In the lab, MgSO4 (Cmcm) shows a = 5.175, b = 7.876, c = 6.495 Å (300 K, neutron powder diffraction, on the paper's own axes). In the lab, unstrained MgSO4 (Cmcm) shows a density of 2.93 g/cm³. At the DFT-PBEsol level, MgSO4 (Cmcm) (+2.4% uniaxial strain along [010]) shows a length of lattice vector a of 5.148 Å, a cell length b of 8.099 Å, a unit cell dimension c of 6.456 Å, a crystal density of 2.970 g/cm3, an average nearest-neighbour interatomic distance of 1.571 Å and a distance from oxygen to the closest atom in its first coordination shell of 1.461 Å. At the DFT-PBEsol level, orthorhombic perovskite barium titanate (-1.2% biaxial strain in the (001) plane) shows an E$_{strained}$ − E$_{unstrained}$ of 4.418 meV atom⁻¹ and a mean in-plane normal stress in the tension-positive convention of -4.444 GPa. According to DFT-PBE, GeSi$_{6}$C$_{7}$ (No. 160) (-0.5% uniaxial strain along [11-20]) has a directionally averaged hole effective mass (harmonic mean) of 0.608 mₑ, an E$_{strained}$ − E$_{unstrained}$ of 0.371 meV atom⁻¹ and an applied uniaxial stress (σ > 0 for tension) of -2.238 GPa. At the DFT-PBE level, BaSrHf2O6 (P4/mmm) (+1% uniaxial strain along [001], other dimensions held) shows an average electron effective mass of 0.49 mₑ. When BaO2 (I4/mmm) is measured, the volume is 16.33 Å³/atom (diffraction). According to SevenNet-0 (machine-learned potential), tetragonal barium peroxide (No. 139) has a cell volume per atom of 17 Å³/atom. At the DFT-PBEsol level, In$_{2}$GaAsSb$_{2}$ (No. 156) shows a formation energy of -0.1 eV per atom. At the DFT-PBE level, GeSi$_{5}$C$_{6}$ (No. 156) shows a cell volume per atom of 11 Å³/atom. At the DFT-PBE level, GeSi$_{5}$ (No. 156) (at 1 GPa) shows a (V − V$_{0}$)/V$_{0}$ of -1.151 %. At the vdW-DF-cx level, Zn$_{2}$NI (No. 156) (remark: doubtful: the gap is so narrow that the bands may be inverted) shows an average electron effective mass of 0.06 mₑ. At the PET-OMAD-S (machine-learned potential) level, Sn2GeSi (P3m1) (-0.75% biaxial strain in the (0001) plane) (remark: without LO-TO splitting) shows a highest-frequency Γ mode without LO–TO splitting of 331 cm⁻¹. At the HSE06@PBE level, HfZrO4 (P-4m2) (-1% biaxial strain in the (001) plane) shows a theoretical band gap of 6.4 eV. According to MACE-MPA-0 (machine-learned potential), titanium orthosilicate (No. 5) has a lowest zone-center optical phonon frequency (negative if imaginary) of 32.66 cm⁻¹. According to DFT-PBE, zinc-blende Si$_{0.5}$Sn$_{0.5}$ (-1% uniaxial strain along [111]) (remark: doubtful: the gap is so narrow that the bands may be inverted) has a directionally averaged hole effective mass (harmonic mean) of 0.062 mₑ. According to rSCAN, CsRbI2 (P4/mmm) has an average electron effective mass of 0.33 mₑ. At the HSE06@PBE level, HfZrGe$_{4}$Si$_{2}$O$_{16}$ (No. 12) (-0.75% biaxial strain in the (001) plane) shows a theoretical lowest direct band-gap energy E$_{dir}$ of 3.723 eV. At the r2SCAN+rVV10 level, GaBN$_{2}$ (No. 187) shows a length of lattice vector a of 2.926 Å, a crystal density of 3.603 g/cm3 and an average nearest-neighbour interatomic distance of 1.689 Å. At the DFT-PBEsol level, intermetallic Au$_{3}$Cu$_{4}$ (No. 44) (+1% biaxial strain in the (001) plane) shows a largest Cu–ligand distance in the first coordination shell of 2.872 Å. At the r2SCAN+rVV10 level, the platinum palladium nickel silicide PtPd$_{2}$Ni$_{5}$Si$_{8}$ (No. 6) (remark: doubtful: it includes the strain energy of another functional's geometry) shows a formation energy of -0.5 eV per atom. According to DFT (LDA), InAl$_{2}$NSb$_{2}$ (No. 119) has a density of states within about 0.2 eV of the Fermi energy of 0.271 states/eV per atom, a c$_{11}$ of 52.98 GPa, a c$_{12}$ of 113.8 GPa, a c$_{13}$ of 57.65 GPa, a c$_{33}$ of 70.00 GPa and a c$_{44}$ of 21.40 GPa. According to DFT-PBEsol, YInN2 (R-3m) has a formation energy of -0.9 eV per atom. According to DFT (LDA), LaTiNO$_{2}$ (No. 51) (at 10 GPa) has an average electron effective mass of 0.45 mₑ. According to PBE+U, the rubidium lithium vanadium oxide Rb$_{2}$Li$_{3}$VO$_{4}$ (No. 72) has a length of lattice vector a of 5.046 Å, a cell length b of 10.02 Å and a unit cell dimension c of 11.57 Å. According to DFT-PBEsol, the manganese tin tantalum oxide MnSnTa$_{2}$O$_{8}$ (No. 12) (+2.4% biaxial strain in the (100) plane) has a largest Sn–ligand distance in the first coordination shell of 2.091 Å and a relative change in the (100) interplanar spacing of -2.184 %. According to DFT-PBE, MgCdZn2O4 (Amm2) has a directionally averaged hole effective mass (harmonic mean) of 0.511 mₑ, a shear modulus (VRH average) of 29.17 GPa, a Hill-averaged Young's modulus of 80.03 GPa, a Poisson's ratio ν$_{H}$ in the Hill approximation of 0.372 and a longitudinal sound velocity v$_{l}$ (polycrystalline) of 5.399 km s⁻¹.